Simulation summary

Q: What does DFT (r2SCAN) give for Ca2CuP (space group Amm2, orthorhombic)?
A: The absorptive part of the interband relative permittivity at 0.5 eV is 19, the absorptive part of the interband relative permittivity at 0.75 eV is 14, the absorptive part of the interband relative permittivity at 1 eV is 10, the absorptive part of the interband relative permittivity at 1.25 eV is 5.6, the absorptive part of the interband relative permittivity at 1.5 eV is 7.0 and the absorptive part of the interband relative permittivity at 2 eV is 14.

Task: estimate the DFT (r2SCAN) result for La5YSn3 (space group P6_3/mcm, hexagonal).
Answer: density of states at the Fermi level with spin-orbit coupling 0.67 per eV per atom

Q: What does r2SCAN+rVV10 give for C13H10N2O4 (space group P2_1, monoclinic)?
A: The conduction-band density-of-states effective mass is 5.6 mₑ, the Nc at 300 K is 3.3e+20 cm⁻³, the CB1–CB2 separation is 0.00 eV, the effective mass of holes is 6.0 mₑ, the mdh* is 4.4 mₑ and the hole effective density of states (Nv) at 300 K is 2.3e+20 cm⁻³.

Task: estimate the DFT (r2SCAN) result for CaRh2Ga3 (space group P6/mmm, hexagonal).
Answer: width of the photon-energy range with hyperbolic dispersion 0.00 eV and mean imaginary dielectric constant ε₂ due to interband transitions at wavelengths of 800 to 2500 nm 35

Task: estimate the DFT (r2SCAN) result for MgNb2Ir3Sb3 (space group Cc, monoclinic).
Answer: main component Vzz of the EFG tensor at Mg -0.33 ×10²¹ V/m², EFG asymmetry parameter η at the Mg site 0.54, Mg quadrupolar coupling constant CQ (absolute value) 1.61 MHz and highest Mg NQR frequency 0.458 MHz

Task: estimate the r2SCAN+rVV10 result for Rb3CeHo2S6 (space group C2/m).
Answer: electron effective mass 0.70 mₑ

Task: estimate the DFT (r2SCAN) result for CaVAsO6 (space group P-31c, trigonal).
Answer: conduction-band density-of-states effective mass 3.1 mₑ, Nc at 300 K 1.4e+20 cm⁻³, CB1–CB2 separation 0.00 eV, effective mass of holes 4.3 mₑ, mdh* 11 mₑ and hole effective density of states (Nv) at 300 K 9.6e+20 cm⁻³

Q: What does hybrid DFT (HSE06) give for Cs2Rb3ReO6 (space group C2/m, monoclinic)?
A: The calculated bandgap is 3.55 eV.

Task: estimate the DFT (r2SCAN) result for Ag4Au3Sn2 (space group C2/m, monoclinic).
Answer: density of states at the Fermi level with spin-orbit coupling 0.31 per eV per atom

Q: What does DFT (r2SCAN) give for Nb10Mo (space group C2/m, monoclinic)?
A: The colour parameter L* is 80, the CIELAB a* is 2, the colour coordinate b* is 0.00 and the CIELAB chroma C* is 2.

Q: What does DFT (r2SCAN) give for PtAu6In (space group Amm2, orthorhombic)?
A: The ρλ product along the least favorable axis is 15.7 ×10⁻¹⁶ Ω m².

Q: What does r2SCAN+rVV10 give for CsAuI2Br2 (space group P2_1/c, monoclinic)?
A: The energy offset between the first and second valence bands is 0.00 eV.

Q: What does DFT (r2SCAN) give for double perovskite Sr2ScTaO6 (space group P2_1/c, monoclinic)?
A: The B/G ratio is 1.81, the longitudinal sound velocity vL is 6.74 km/s, the shear-wave speed cs is 3.80 km/s, the mean sound speed is 4.23 km/s, the Debye temperature (ΘD) is 535 K and the minimum lattice thermal conductivity is 1.4 W/m·K.

Q: What does DFT (r2SCAN) give for Pd6Cu5Si (space group Cmmm)?
A: The Pd 4d contribution to N(EF) in states per eV per Pd atom is 0.13, the Cu 3d contribution to N(EF) in states per eV per Cu atom is 0.089 and the Si 3p contribution to N(EF) in states per eV per Si atom is 0.30.

Q: What does r2SCAN+rVV10 give for Ba2In2SnBi4 (space group C2/m, monoclinic)?
A: The main component Vzz of the EFG tensor at Ba is -3.51 ×10²¹ V/m², the EFG asymmetry parameter η at the Ba site is 0.03, the Ba quadrupolar coupling constant CQ (absolute value) is 20.0 MHz, the highest Ba NQR frequency is 10.0 MHz, the main component Vzz of the EFG tensor at In is 8.54 ×10²¹ V/m² and the EFG asymmetry parameter η at the In site is 0.80.

Task: estimate the r2SCAN with spin–orbit coupling result for cubic Cs2TiI6.
Answer: r²SCAN energy gap with spin-orbit interaction 0.89 eV
Experimentally, Cs2TiI6 (Fm-3m) has an optical gap of 1.02 eV (powder, indirect optical onset).

Task: estimate the DFT (r2SCAN) result for NiCo2PdTe6 (space group R3).
Answer: total magnetic moment per atom 0.17 μB per atom

Task: estimate the r2SCAN+rVV10 result for BaCa2GeBr8 (space group P2/m, monoclinic).
Answer: formation energy relative to the convex hull 66 meV/atom, atomization energy per atom 3.74 eV atom⁻¹ and ρ_calc 3.81 g/cm^3

Task: estimate the r2SCAN+rVV10 result for La6PtTe5 (space group C2/m, monoclinic).
Answer: ρλ product along the least favorable axis 72.8 ×10⁻¹⁶ Ω m²

Q: What does DFT (r2SCAN) give for Sr3Rh2Au2Ge4 (space group Immm)?
A: The Ge 4p orbital occupancy per atom is 3.3 and the occupied Ge 4p band centre relative to EF is -3.08 eV.

Task: estimate the DFT (r2SCAN) result for Ni3PdGa3Al (space group R3, rhombohedral) (remark: metallic, and in good metals electrons carry most of the heat).
Answer: B/G ratio 2.38, longitudinal sound velocity vL 5.51 km/s, shear-wave speed cs 2.86 km/s, mean sound speed 3.20 km/s, Debye temperature (ΘD) 407 K and minimum lattice thermal conductivity 1.1 W/m·K

Q: What does DFT (r2SCAN) give for LaPd2In2 (space group I4/mmm, tetragonal)?
A: The Drude plasma frequency is 5.38 eV, the r.m.s. Fermi speed is 6.06 ×10⁵ m/s, the interconnect figure of merit ρλ is 10.8 ×10⁻¹⁶ Ω m², the ωp,min is 3.72 eV, the plasma frequency along the direction where it is highest is 6.05 eV and the best-axis ρλ is 8.53 ×10⁻¹⁶ Ω m².

Task: estimate the DFT (r2SCAN) result for Fe5Si (space group Cmmm, orthorhombic).
Answer: magnetisation μ0M 2.10 T and spin polarization ratio at the Fermi level -40 %

Task: estimate the hybrid DFT (HSE06) result for KLiLa2Br8 (space group P2/m, monoclinic).
Answer: calculated lowest direct bandgap 4.65 eV, calculated Eg (with SOC) 4.52 eV and calculated spin-orbit-corrected direct band-gap energy 4.52 eV